DFT results

Compound	Space group	Theory	Calculated min. direct gap [eV]	measured
ScNbO4	P-4m2	PBE	2.214	ScNbO4 (monoclinic wolframite-type, P2/c): band gap 4.8 eV (powder, UV-vis diffuse reflectance)